Calculated properties

At the DFT (r2SCAN) level, a neutral O interstitial (O_i) in NbWMoSi6 [Fmm2] (27-atom cell) shows a maximum atomic displacement in the host lattice of 0.385 Å.

According to DFT (PBEsol), the (11-20) surface plane of In2GaP2As [P3m1] (4.1 Å film) has a surface formation energy of 0.51 J/m^2.

According to GW (G₀W₀@PBE), CdMg3O4 [Amm2] has a calculated energy gap of 3.33 eV.

At the DFT (PBE) level, W [Im-3m] shows a density of states within about 0.2 eV of the Fermi energy of 0.459 states/eV per atom and a Fermi velocity averaged over the Fermi surface of 8.013 10⁵ m/s.

According to r2SCAN+rVV10, a (010)-oriented film of NbWMo (about 9 Å thick (on the ordered crystal's own axes)) has an E_vac − E_F of 4.68 eV.

At the DFT (PBEsol) level, a neutral missing Ge atom (v_Ge) (site 1 of 2) in GeSi2N4 [Pm] (28-atom cell) shows a mean radial shift ⟨Δr⟩ of the defect's first neighbours (negative if inward) of 0.002 Å and a maximum atomic displacement in the host lattice of 0.208 Å.

At the DFT (PBEsol) level, InGaAlN3 [Cm] shows a shortest nearest-neighbor distance of 1.879 Å.

At the rSCAN level, a freestanding sheet of GeCrTe3 shows a maximum local spin moment of 3.230 μ_B.

According to DFT (PBE), the (11-20) surface plane of CdHgSSe [R3m] (6.5 Å film) has an ionization potential of 5.63 eV.

According to MACE-MPA-0 (machine-learned potential), ZrFe6Si5Ge [P-6m2] (remark: not the ground state) has a formation energy from the elements of -0.44 eV/atom.

According to DFT-LDA, an As-on-S substitution (As_S) (site 4 of 4) in Mo3ReS8 [Pmm2] (1 in 16) (remark: doubtful: it includes the strain energy of another functional's geometry) has a substitution energy of 1.68 eV.

According to DFT (PBEsol), the (1 1 0) surface plane of Ta2N [I41/amd] (7.7 Å film) has an E_vac − E_F of 3.74 eV.

At the optB88-vdW level, TaSe2 [P63/mmc] (remark: doubtful) shows a density of states within about 0.4 eV of the Fermi energy of 0.659 states/eV per atom.

At the DFT (PBE) level, ZrGa2-type TiAl2 shows a density of states within about 0.2 eV of the Fermi energy of 0.440 states/eV per atom.

According to rev-vdW-DF2, the (001) surface of Na3AsS4 [P-421c] (14.4 Å film) (remark: doubtful: it includes the strain energy of another functional's geometry) has a surface formation energy of 0.41 J/m^2.

According to vdW-DF, the (111) surface of L12 Fe3Ni [Pm-3m] (6.0 Å film) (remark: doubtful: it includes the strain energy of another functional's geometry) has a surface formation energy of 1.93 J/m^2.

At the WC level, V [Im-3m] shows a density of states within about 0.4 eV of the Fermi energy of 1.574 states/eV per atom, a direction-averaged ω_p of 8.447 eV and a mean ρ_0 × λ over crystal directions of 3.355 10⁻¹⁶ Ω m². As measured, it has a plasma energy of 5.29 eV (from infrared Drude fit, optical).

At the r2SCAN+rVV10 level, a Sb-on-Te substitution (Sb_Te) (site 2 of 2) in Sn2SSeTe2 [P3m1] (1 in 8) (remark: doubtful: it includes the strain energy of another functional's geometry) shows a substitution energy of 0.80 eV.

At the HSEsol level, the (1 0 0) surface plane of ordered AlAs0.5Sb0.5 [P-4m2] (19.1 Å film) shows a calculated direct band gap of 1.759 eV.

According to PBE+D3, a freestanding sheet of AuCuO4F2 [C2] (2 layers) has an E_vac − E_CBM of 5.97 eV.

According to BLYP, Cu2TlTe2 [I4/mmm] has a density of states within about 0.4 eV of the Fermi energy of 0.348 states/eV per atom.

According to DFT (r2SCAN), NbO2 [C2/m] has a density of states within about 0.4 eV of the Fermi energy of 0.267 states/eV per atom.

At the BLYP level, the (1 0 0) surface plane of KMgBi [P4/nmm] (4.9 Å film) shows a calculated energy gap of 0.89 eV. As measured, bulk KMgBi (P4/nmm) has a band gap of 0.02 eV (single crystal, 5.2 K, scanning tunnelling spectroscopy).

According to WC, the (10-10) surface plane of ordered Ge0.75Si0.25 [P63mc] (10.2 Å film, hydrogen-capped) has an E_vac − E_CBM of 3.50 eV.